* CsAlSe3 (space group Cc), +1.6% biaxial strain in the (001) plane: HSE06 computed smallest direct gap 2.931 eV
* ZrTiW2N2 (space group Amm2): r²SCAN unit-cell edge length a 3.041 Å, unit-cell parameter b 7.014 Å, c lattice constant 7.401 Å, mass per unit volume 11.25 g cm⁻³, average nearest-neighbor distance 2.048 Å
* CsZn2BO3Cl2 (space group R32), -1% biaxial strain parallel to (0001): SevenNet-0 (machine-learned potential) lowest Γ-point phonon frequency excluding acoustic modes (imaginary reported as negative) 31.25 cm^-1
* PdSi (space group P213), lattice parameters set to PdGa values: PBEsol computed band gap 0.0 eV; vs lab value: unstrained PdSi (B31, Pnma): band gap 0 eV (a metal, no gap)
* MnSn (space group P213): PBEsol DOS near EF (about ±0.2 eV) 0.554 states/eV per atom, spin polarization near the Fermi level -32.07 %, maximum local spin moment 2.408 μ_B
* Fr2NaGaF6 (space group Fm-3m): optB88-vdW computed band gap 5.5 eV
* Nb5Ru (space group P4/mmm), ε_[100] = +0.8%, uniaxial: HSE06 V/N 17 Å^3/atom
* β-BeO, +1.2% biaxial strain parallel to (001): Tersoff (force field) V/N 8 Å^3/atom; vs lab value: unstrained BeO (P42/mnm): volume 6.97 Å³/atom (diffraction)
* Ni9In2Sb (space group P-3m1): BEEF-vdW DOS near EF (about ±0.4 eV) 1.107 states/eV per atom, spin polarization near the Fermi level -10.67 %, maximum local spin moment 0.092 μ_B, energy relative to the composition-weighted average of Ni3In and Ni3Sb in their Pm-3m forms -18.11 meV per atom
* MgMnPt2 (space group Pmmm), pressurized to 1.5 GPa: TASK net magnetization 0.0 μB/atom
* wurtsalt ZnZrN2 (space group P3m1), +3% biaxial (0001) strain at constant perpendicular cell length: SCAN energy relative to the unstrained structure 32.37 meV per atom, average in-plane normal stress (+ tensile, − compressive) 13.42 GPa
* MgCl2 (space group P63mc): r2SCAN+D3(BJ) lowest Γ-point phonon frequency excluding acoustic modes (imaginary reported as negative) 31.11 cm^-1, orientation-averaged phonon thermal conductivity at 300 K 7.305 W m⁻¹ K⁻¹, phonon thermal conductivity perpendicular to the c-axis at 300 K 10.43 W m⁻¹ K⁻¹, isotopically pure lattice thermal conductivity κ_pure at 300 K, averaged over x, y and z 7.487 W m⁻¹ K⁻¹